Computed values

At the r2SCAN+D3 level, B1 RbH shows a V/N of 26 Å^3/atom. Measurements on it find a volume of 27.50 Å³/atom (diffraction).

According to HSE06+D3, alpha-TeO2 (P41212, No. 92) has an E_form of -1.0 eV per atom. As measured, it has a formation enthalpy of -322.7 kJ/mol.

At the HSE06 level, tetragonal Sr2ZnSn2OS6 (P-421m, No. 113) shows a theoretical direct band gap of 3.21 eV. In experiments on Sr2ZnSn2OS6 (P-421m), the band gap is 3.52 eV.

At the r2SCAN+rVV10 level, orthorhombic Ni2Si (Pnma, No. 62) shows an atomization energy per atom of 5.42 eV per atom.

At the LDA level, orthorhombic Cs3Cu2I5 (Pnma, No. 62) (remark: it relaxed far from the starting structure) shows a V/N of 38 Å^3/atom. Experimentally, it has a volume of 42.61 Å³/atom (diffraction).

At the HSE06 level, Cr2AlC MAX phase shows a lattice parameter a of 2.883 Å and a cell length c of 13.028 Å. As measured, it has a = 2.862, c = 12.832 Å (Cr2AlC type).

According to r2SCAN+D4, rock-salt HfC (Fm-3m) has a C33 of 528 GPa, a C44 of 190 GPa and a C66 of 190 GPa. When it is measured, the C44 is 180 GPa.

At the rev-vdW-DF2 level, orthorhombic BaMnF4 (Cmc21, No. 36) (remark: in its own antiferromagnetic order) shows a magnetic moment of 0.0 μB per atom.

At the SCAN level, orthorhombic Os2Si3 (Pbcn, No. 60) shows a theoretical direct band gap of 0.85 eV. Measurements on it find a band gap of 2.3 eV (orthorhombic).

At the BEEF-vdW level, orthorhombic KGaSnSe4 (I222, No. 23) shows a lattice parameter a of 6.574 Å, a unit-cell parameter b of 8.530 Å and a cell length c of 8.521 Å.

According to r2SCAN, NdAlGe (I41md) has a lattice parameter a of 4.267 Å and a cell length c of 14.663 Å. In experiments on it, a = 4.231, c = 14.636 Å (tetragonal LaPtSi type, 173 K, single crystal x-ray diffraction).

At the PBE+D3 level, antifluorite Li2Te (Fm-3m) shows an E_form of -1.1 eV per atom. As measured, it has a formation enthalpy of -1.23 eV/atom (298 K).

At the PBEsol level, hemimorphite (Zn4Si2O7(OH)2·H2O) shows a lattice parameter a of 8.419 Å, a unit-cell parameter b of 10.747 Å and a cell length c of 5.061 Å. Experiment gives Zn4Si2O7(OH)2·H2O (Imm2) a = 8.367, b = 10.73, c = 5.115 Å (diffraction, on the paper's own axes).

According to HSEsol, monoclinic Tl2SnS3 (C2/m, No. 12) has a lattice parameter a of 23.176 Å, a unit-cell parameter b of 3.816 Å, a cell length c of 7.337 Å and a β of 91.97 degrees.

According to HSE06+D3, Pb2NbO2(SeO3)2Cl (P21) has a V/N of 16 Å^3/atom. Experimentally, it has a volume of 16.40 Å³/atom (293 K, diffraction).

According to HSE06, orthorhombic HoAu3 (Pmmn, No. 59) has a lattice parameter a of 4.998 Å, a unit-cell parameter b of 6.172 Å and a cell length c of 5.083 Å. When it is measured, a = 4.966, b = 6.06, c = 5.086 Å (diffraction, on the paper's own axes).

At the vdW-DF-cx level, alpha-SnSe shows an orientation-averaged shear modulus G of 22.4 GPa, a polycrystalline Young's modulus E of 55.9 GPa, a ν (polycrystalline) of 0.247, a C11 of 74.9 GPa, a C12 of 14.6 GPa and a C13 of 18.1 GPa. In the lab, SnSe (Pnma) shows a shear modulus of 9.7 GPa (ultrasonic pulse echo), a Young's modulus of 39 GPa (α) and a Poisson's ratio of 0.22 (α).

At the r2SCAN level, 3C-AlN shows an atomization energy per atom of 5.80 eV per atom. In the lab, AlN (hexagonal, P63mc) shows a cohesive energy of 5.8 eV per atom (atomization energy from thermochemical data at 298 K).

At the r2SCAN0 level, orthorhombic BeAl2O4 (Pnma, No. 62) shows an optical dielectric constant of 2.87.

At the HSE06+D3 level, chalcopyrite CdSnP2 (I-42d) shows an E_form of -0.1 eV per atom. Experiment gives it a formation enthalpy of -89.8 kJ/mol, or -0.233 eV/atom.

According to PBEsol, perovskite BaZrS3 (Pnma) has a lattice parameter a of 7.072 Å, a unit-cell parameter b of 9.911 Å and a cell length c of 6.923 Å. Experiment gives it a = 7.061, b = 9.977 Å (distorted perovskite, Pnma setting, powder XRD, on the paper's own axes).

At the PBE level, cubic Li2Pd3B (P4332, No. 212) shows an E_form of -0.5 eV per atom.

At the MS2 level, monoclinic Ba(IO3)2·H2O (C2/c, No. 15) shows a lattice parameter a of 13.202 Å, a unit-cell parameter b of 8.079 Å, a cell length c of 9.053 Å and a β of 131.66 degrees. In the lab, it shows b = 7.981 Å (single crystal, 295 K, single-crystal X-ray diffraction, on the paper's own axes).

At the LAK level, cubic Eu (Im-3m, No. 229) shows an orientation-averaged shear modulus G of 10.6 GPa, a polycrystalline Young's modulus E of 26.9 GPa, a ν (polycrystalline) of 0.262, a C11 of 24.4 GPa, a C12 of 16.0 GPa and a C13 of 16.0 GPa. Experimentally, Eu (bcc, Im-3m) has a shear modulus of 7.9 GPa (300 K), a Young's modulus of 18.2 GPa and a Poisson's ratio of 0.167.